DFT results

With r2SCAN+rVV10, we obtain for ZnBr$_{2}$ [I4$_{1}$/acd, No. 142] a cohesive energy of 2.56 eV/atom. Experimentally, it has a cohesive energy of 159.6 kcal/mol (298 K).

Calculations on covellite CuS [P63/mmc] with SCAN yield a volume per atom of 16.7 Å³ per atom. Measurements on it find a volume of 16.82 Å³/atom (55 K, diffraction).

With BEEF-vdW, we obtain for B$_{4}$C [Cm, No. 8] a bulk elastic modulus of 237 GPa. Experimentally, B4C (R-3m) has a bulk modulus of 248 GPa.

Calculations on PbFe12O19 [P63/mmc] with BLYP yield a unit cell dimension a of 5.929 Å and a lattice constant c of 23.432 Å. As measured, PbFe12O19 (P63/mmc) has a = 5.88, c = 23.02 Å (magnetoplumbite (M-type), 298 K).

With PBEsol, we obtain for NaYTe$_{4}$O$_{10}$ [P4$_{2}$/nbc, No. 133] a unit cell dimension a of 8.947 Å and a lattice constant c of 13.398 Å. As measured, it has a = 8.934, c = 13.485 Å (298 K, diffraction).

With B3LYP, we obtain for CsHoZnTe$_{3}$ [Cmcm, No. 63] (structure relaxed with r2SCAN+rVV10) (remark: 4f levels left out) a theoretical minimum direct band gap of 2.50 eV. As measured, CsHoZnTe3 (Cmcm) has a band gap of 2.12 eV (approximate value).

With r2SCAN0, we obtain for rock-salt ScN an E$_{f}$ of -2.25 eV/atom. Experiment gives it a formation enthalpy of -313.8 kJ/mol, or -1.626 eV/atom (cubic, 298 K).

With revPBE+D3, we obtain for tetragonal WSi$_{2}$ [I4/mmm, No. 139] an isotropic modulus of rigidity of 217 GPa, a tensile modulus (isotropic) of 504 GPa, an isotropic transverse contraction ratio of 0.159, an elastic stiffness coefficient c$_{11}$ of 466 GPa, an elastic stiffness coefficient c$_{12}$ of 135 GPa and an elastic stiffness coefficient c$_{13}$ of 104 GPa. Experimentally, it has a shear modulus of 204 GPa, a Young's modulus of 438 GPa (tetragonal), a Poisson's ratio of 0.15 (single crystal, ultrasonic pulse echo at room temperature), a C11 of 442.8 GPa, a C12 of 121.7 GPa and a C13 of 81 GPa.

Calculations on CrF3 [R-3c] with HSEsol yield a unit cell dimension a of 5.009 Å and a lattice constant c of 13.096 Å. Experimentally, it has a = 4.986, c = 13.214 Å (time-of-flight neutron powder diffraction).

With B3LYP, we obtain for KGaSnSe$_{4}$ [I222, No. 23] (structure relaxed with r2SCAN+rVV10) a theoretical minimum direct band gap of 2.92 eV. In experiments on KGaSnSe4 (γ, cubic, Pa-3), the band gap is 2.1 eV.

Calculations on β-NaFeO$_{2}$ with PBE yield an E$_{f}$ of -1.52 eV/atom. When NaFeO2 (Pna21) is measured, the formation enthalpy is -698.3 kJ/mol (orthorhombic, 298 K).

With DD-r2SCANH with spin-orbit coupling, we obtain for yellow-phase CsSnI3 [Pnma] (on the r2SCAN+rVV10 structure) a theoretical minimum direct band gap of 3.19 eV.

With HSE06, we obtain for Ce$_{6}$Si$_{4}$S$_{17}$ [P-1, No. 2] (structure relaxed at the r²SCAN level) a theoretical band-gap energy of 3.58 eV. Experimentally, it has a band gap of 2.56 eV (triclinic).

Calculations on AlVTe$_{2}$O$_{8}$ [P2$_{1}$/c, No. 14] (structure relaxed with r2SCAN+rVV10) with CAM-B3LYP yield a theoretical minimum direct band gap of 6.97 eV. In experiments on AlVTe2O8 (P21/c), the band gap is 2.9 eV (UV-vis diffuse reflectance).

Calculations on B3 AlSb (structure relaxed with r2SCAN+rVV10) with r2SCAN+rVV10 with independent particles and HSE06's gap, at long wavelengths yield a RI of 3.16 and a Δn of 0.000. Measurements on it find a refractive index of 3.18.

With vdW-DF3-opt2, we obtain for defect stannite HgIn$_{2}$Te$_{4}$ a theoretical band-gap energy of 0.29 eV. Experiment gives it a band gap of 0.9 eV (defect stannite, single crystal, 300 K, direct, E perpendicular to c, electroreflectance).